Q: What does mTASK give for Te incorporated on the Cl sublattice (site 6 of 6) in Al1 Cl6 I1 (P21) (1 in 24)?
A: The calculated maximum gap around the Fermi energy is 1.943 eV and the calculated occupied-unoccupied gap is 1.943 eV.

Task: estimate the HSE06+SOC result for Se incorporated on the Br sublattice in Br2 Ca1 Cl1 Na1 (Cmcm) (1 in 12).
Answer: calculated maximum gap around the Fermi energy 2.592 eV, calculated occupied-unoccupied gap 2.266 eV, net μ_spin per cell 0.977 μB, largest single-site spin moment (m_max) 0.505 μB and largest absolute orbital contribution to an atom's magnetic moment 0.016 μB

Q: What does mBEEF give for MgZn6Te7 (R3m)?
A: The calculated maximum gap around the Fermi energy is 1.788 eV and the calculated occupied-unoccupied gap is 1.788 eV.

Q: What does B1WC give for Hf incorporated on the Nb sublattice in N3 Nb1 Sr2 (C2/c) (1 in 4)?
A: The calculated maximum gap around the Fermi energy is 2.158 eV, the calculated occupied-unoccupied gap is 1.119 eV, the net μ_spin per cell is 1 μB and the largest single-site spin moment (m_max) is 0.452 μB.

Task: estimate the HSE06+D3(BJ) result for Br2 Pd1 Se6 (P-1).
Answer: calculated maximum gap around the Fermi energy 1.644 eV and calculated occupied-unoccupied gap 1.644 eV

Q: What does rev-vdW-DF2 give for 4H-SnS2?
A: The calculated maximum gap around the Fermi energy is 0.762 eV and the calculated occupied-unoccupied gap is 0.762 eV.
When it is measured, the band gap is 2.22 eV (4-layer polytype, optical absorption).

Q: What does r2SCAN+D3(BJ) give for I incorporated on the Cl sublattice (2-fold site) in Br1 Cl3 W1 (C2/m) (4.17% I)?
A: The calculated maximum gap around the Fermi energy is 0.957 eV and the calculated occupied-unoccupied gap is 0.266 eV.

Task: estimate the DD-r2SCANH result for Ag1 B1 S2 (R3c).
Answer: calculated maximum gap around the Fermi energy 3.217 eV and calculated occupied-unoccupied gap 3.217 eV